crystal	symmetry	case	theory	remark	formation enthalpy [eV atom⁻¹]	measured
AlB2Sb3	P-6m2	-	LDA	-	0.54	-
ZrAs2	Pnma	-	PBEsol	-	-0.92	-
PtNiGeSi	Pm	-	SCAN	doubtful: it includes the strain energy of another functional's geometry	-0.43	-
Re3Mn3Pt2	Amm2	-	WC	doubtful: it includes the strain energy of another functional's geometry	-0.17	-
SnGe3Se8	P-4	-	PET-MAD-S 1.6 (machine-learned potential)	-	-0.33	-
SiIn	P6_3mc	-	vdW-DF	-	0.48	-
VNi3Si8	Cmmm	-	PBEsol	-	-0.32	-
Li2ReNi3O8	R-3m	-	PBE+U	-	-1.67	-
TiTa	P-3m1	-	PBEsol	-	0.16	-
Cu2Pt	Immm	-	PBEsol	-	-0.12	-
KTaO3	Pm-3m	relaxed from P4/mbm	vdW-DF-cx	doubtful: it includes the strain energy of another functional's geometry	-2.84	formation enthalpy -1408 kJ/mol (perovskite, powder, calorimetry)
CoFe	P3m1	-	r²SCAN+rVV10	doubtful: it includes the strain energy of another functional's geometry	0.04	-
Ta3Nb2C5	C2/m	-	PBEsol	-	-0.67	-
AgHTa2O6	R3	-	PBE	-	-1.89	-
Sn4GeSiO8	P3m1	-	MACE-MPA-0 (machine-learned potential)	-	-1.59	-
SrGaAlTe4	I222	-	MACE-MPA-0 (machine-learned potential)	-	-0.81	-